monoclinic Co<sub>4</sub>GeSi<sub>3</sub> in P2<sub>1</sub>, uniaxial strain ∥ [001]: +1% / GFN1-xTB (tight binding) / energy relative to the unstrained cell: 0.658 meV/atom / uniaxial stress, positive in tension: 1.786 GPa
Ti2Ag in I4/mmm, +1% biaxial strain in the (001) plane / DFT-r2SCAN / volume: 17.2 Å³/atom
orthorhombic SnTiO<sub>4</sub> in Pnc2 / DFT-PBE (remark: doubtful) / hole mass (harmonic mean over directions): 2.304 m_e
trigonal VTiC in P3m1 / PET-OMat-S (machine-learned potential) / volume: 12.0 Å³/atom
tetragonal HgCu<sub>2</sub>SiSe<sub>4</sub> in I-4 / DFT-PBE / theoretical band gap: 0.00 eV
orthorhombic Sn<sub>3</sub>Si<sub>2</sub>C<sub>3</sub> in Amm2, same cell size and shape as Ge<sub>3</sub>Si<sub>2</sub>C<sub>3</sub> / DFT-PBE / theoretical band gap: 0.00 eV
tetragonal SnNi<sub>2</sub>Sc<sub>2</sub> in P4/mbm / DFT-PBE / energy of formation: -0.61 eV/atom
monoclinic SbB<sub>5</sub>N<sub>6</sub> in Cm, same cell size and shape as AlB<sub>5</sub>N<sub>6</sub> / rev-vdW-DF2 / hole mass (harmonic mean over directions): 0.746 m_e
tetragonal Hf<sub>2</sub>PbBaO<sub>6</sub> in P4/mmm / DFT-PBEsol / lattice constant a: 4.132 Å / lattice constant c: 8.259 Å / density: 9.392 g/cm³ / mean distance to the nearest neighbour: 2.231 Å / shortest distance from Hf to its first shell of neighbours: 2.043 Å / longest distance from Hf to its first shell of neighbours: 2.087 Å
hexagonal LiCl in P6<sub>3</sub>mc / HSE06@PBE / theoretical band gap: 7.28 eV; vs measured: LiCl (NaCl structure, Fm-3m): band gap = 9.5 eV (approximate value)
tetragonal MnSr<sub>2</sub>O<sub>4</sub> in I4/mmm / DFT (LDA) / volume: 12.1 Å³/atom; vs measured: volume = 12.80 Å³/atom (diffraction)
tetragonal Ni<sub>2</sub>YP<sub>2</sub> in I4/mmm / DFT-r2SCAN / density of states within about 0.2 eV of the Fermi level: 0.292 states/eV per atom